{"compound": "cubic perovskite barium stannate", "method": "r2SCAN+D3", "enthalpy of formation [eV per atom]": -2.53}
{"compound": "2H-tungsten diselenide", "system": "geometry: r2SCAN-rVV10", "method": "mBJ", "theoretical band gap [eV]": 1.21, "experiment": "band gap 1.32 eV (layered bulk crystal, scanning tunnelling spectroscopy)"}
{"compound": "periclase (magnesium oxide)", "method": "GGA-PBE", "atomic volume [A^3/atom]": 9.6, "experiment": "volume 9.35 Å³/atom (300 K, diffraction)"}
{"compound": "B20 PtAl", "space_group": "P213", "method": "optB88-vdW", "lattice constant a [Å]": 4.917, "experiment": "a = 4.866 Å (FeSi type)"}
{"compound": "zinc-blende AlAs", "space_group": "F-43m", "method": "PBE+D3", "atomic volume [A^3/atom]": 22.7, "experiment": "volume 22.67 Å³/atom (diffraction)"}
{"compound": "CdCl2-type CoCl2", "space_group": "R-3m", "method": "HSE06+D3", "remark": "D3 may have made this false; in its own antiferromagnetic order", "net magnetization [μB/atom]": 0.00}
{"compound": "K3CdB5O10", "space_group": "P21/c, No. 14", "method": "B3LYP", "remark": "it relaxed far from the starting structure", "theoretical smallest direct gap [eV]": 5.62}
{"compound": "Ce7Ni3", "space_group": "P63mc, No. 186", "method": "GGA-PBEsol", "remark": "it relaxed far from the starting structure", "net magnetization [μB/atom]": 0.00}
{"compound": "YAG (YAG)", "space_group": "Ia-3d, No. 230", "method": "LAK", "modulus of elasticity in shear (isotropic) [GPa]": 115, "isotropic Young's modulus [GPa]": 285, "isotropic Poisson's ratio": 0.245, "second-order elastic constant C11 [GPa]": 336, "second-order elastic constant C12 [GPa]": 111, "second-order elastic constant C13 [GPa]": 111, "experiment": "shear modulus 115.7 GPa (ceramic), Young's modulus 280 GPa (garnet, single crystal, average from measured elastic constants, Brillouin scattering), Poisson's ratio 0.25 (garnet, single crystal, average from measured elastic constants, Brillouin scattering), C11 332 GPa (garnet, single crystal), C12 111 GPa (single crystal)"}
{"compound": "YAl2", "space_group": "Fd-3m", "method": "r2SCAN+D3", "lattice constant a [Å]": 7.813, "experiment": "a = 7.861 Å (Cu2Mg type)"}
{"compound": "Ba2InSbSe5", "space_group": "Cmc21, No. 36", "method": "HSEsol", "theoretical band gap [eV]": 1.43, "experiment": "band gap 1.92 eV (powder)"}
{"compound": "Ta2AlC MAX phase", "space_group": "P63/mmc", "method": "r2SCANh", "second-order elastic constant C33 [GPa]": 357, "second-order elastic constant C44 [GPa]": 164, "second-order elastic constant C66 [GPa]": 105}
{"compound": "zincblende indium phosphide", "space_group": "F-43m, No. 216", "method": "r2SCAN+rVV10", "ε_inf": 9.58, "experiment": "electronic permittivity 9.61 (300 K)"}
{"compound": "bismuthinite (bismuth sulfide)", "method": "r2SCAN+D3", "enthalpy of formation [eV per atom]": -0.46, "experiment": "formation enthalpy -143.1 kJ/mol (orthorhombic, 298 K)"}
{"compound": "zincblende mercury selenide", "method": "vdW-DF3-opt2", "modulus of elasticity in shear (isotropic) [GPa]": 12.0, "isotropic Young's modulus [GPa]": 33.1, "isotropic Poisson's ratio": 0.383, "second-order elastic constant C11 [GPa]": 55.1, "second-order elastic constant C12 [GPa]": 43.1, "second-order elastic constant C13 [GPa]": 43.1, "experiment": "shear modulus 14.8 GPa (isotropic average of measured elastic constants), Poisson's ratio 0.361 (isotropic average of measured elastic constants), C11 61 GPa (cubic), C12 44 GPa (300 K)"}
{"compound": "LuAu2", "space_group": "I4/mmm, No. 139", "method": "r²SCAN", "cohesive energy [eV per atom]": 4.61}